Formula; Space group; System; Theory; Remark; Result; lab value
orthorhombic Pt₃Al₅; Cmmm, #65; -; r2SCAN+SOC; doubtful: it includes the strain energy of another functional's geometry; enthalpy of formation -0.77 eV per atom; -
orthorhombic Lu₂Ir₅B₄; Fmmm, #69; -; r2SCAN; -; electronic DOS in a window of about ±0.4 eV centered on the Fermi energy 0.245 states/eV per atom; -
triclinic Li₄SnSiS₆; P1, #1; -; PBEsol+D3; -; volume 20.0 Å^3/atom; -
CaMgCu2Sb2; P-3m1; -; MACE-MPA-0 (machine-learned potential); -; bulk elastic modulus 54 GPa; -
MnNi3Al2; P4/mmm; -; PBEsol; -; magnetic moment per atom 0.70 μB/atom; -
CrMoB2; Amm2; -; r2SCAN+SOC; -; electronic DOS in a window of about ±0.2 eV centered on the Fermi energy 0.530 states/eV per atom; -
triclinic SrSbS₄; P1̄, #2; +3% biaxial (001) strain at constant perpendicular cell length; MACE-MPA-0 (machine-learned potential); -; "E_strained − E_unstrained 5.232 meV/atom; mean in-plane stress σ∥ (positive = tensile) 0.948 GPa"; -
trigonal W₂Re₂S₅Te₃; P3m1, #156; (0001) biaxial strain, ε = +2%; LDA; -; electronic DOS in a window of about ±0.4 eV centered on the Fermi energy 0.416 states/eV per atom; -
hexagonal Mo₃InO₉; P6mm, #183; uniaxial [0001] strain of +2.4%; r2SCAN; -; "lattice constant a 7.259 angstrom; c 4.148 angstrom; density 4.797 g cm⁻³; ⟨dNN⟩ 1.884 angstrom; distance from molybdenum to the closest atom in its first coordination shell 1.706 angstrom; d_max from Mo to its first coordination shell 1.924 angstrom"; -
rhombohedral Hf₂Mn₃Ir; R3̄m, #166; parallel spin alignment; LDA; -; magnetic moment per atom 0.00 μB/atom; -
tetragonal Ga₃Al₂As₅; I4̄m2, #119; (001) biaxial strain, ε = -2%; GFN1-xTB (tight binding); -; "E_strained − E_unstrained 4.857 meV/atom; mean in-plane stress σ∥ (positive = tensile) -1.746 GPa"; -
C2H8ClN5O; P-1; -; rVV10; -; volume 9.5 Å^3/atom; volume 9.67 Å³/atom (120 K, diffraction)
tetragonal Ti₄CuRh; P4/mmm, #123; -; SevenNet-0 (machine-learned potential); -; softest optical mode frequency at q = 0 (negative if unstable) 66.08 cm-1; -
monoclinic C₉H₁₀P₂; P2₁, #4; -; rVV10; -; enthalpy of formation 0.03 eV per atom; -
In4Ga2Te3Se3; P3m1; at 4 GPa; HSE06+D3; -; volume 27.6 Å^3/atom; -
C16H8F6O6S2; P-1; -; rVV10; doubtful; hole effective mass (harmonic mean over directions) 3.024 m0; -
hexagonal AgCu₅; P6̄2m, #189; -; PBEsol; -; volume 12.3 Å^3/atom; -
BaSrRu2O6; Imm2; +0.75% uniaxial strain along [001]; MS-PBEl; -; "electronic DOS in a window of about ±0.2 eV centered on the Fermi energy 0.245 states/eV per atom; spin polarization near the Fermi level -87.78 %; highest spin magnetic moment among all atomic sites 1.376 Bohr magnetons"; -
tetragonal VCo₂Pt; P4/mmm, #123; -; r2SCAN; doubtful; enthalpy of formation -0.28 eV per atom; -
rhombohedral Cd₅Hg₂Te₇; R3m, #160; -; r2SCAN; -; "lattice constant a 4.644 angstrom; c 79.48 angstrom; density 6.229 g cm⁻³; ⟨dNN⟩ 2.841 angstrom; distance from cadmium to the closest atom in its first coordination shell 2.839 angstrom; d_max from Cd to its first coordination shell 2.845 angstrom"; -
Mn2IrCo2PdGa2; P-4m2; at 2 GPa; LDA; -; "electronic DOS in a window of about ±0.2 eV centered on the Fermi energy 0.462 states/eV per atom; spin polarization near the Fermi level 39.78 %; highest spin magnetic moment among all atomic sites 3.119 Bohr magnetons"; -
rhombohedral CdZn₄Se₄Te; R3m, #160; (0001) biaxial strain, ε = +2%; PBEsol; -; volume 25.2 Å^3/atom; -
tetragonal Mg₄In₃Sn; P4/mmm, #123; -; AM05; -; volume 23.0 Å^3/atom; -
coronene (C₂₄H₁₂); -; at 2 gigapascals; HSE06+D3; -; volume 8.7 Å^3/atom; C24H12 (P21/c) at ambient pressure: volume 9.92 Å³/atom (diffraction)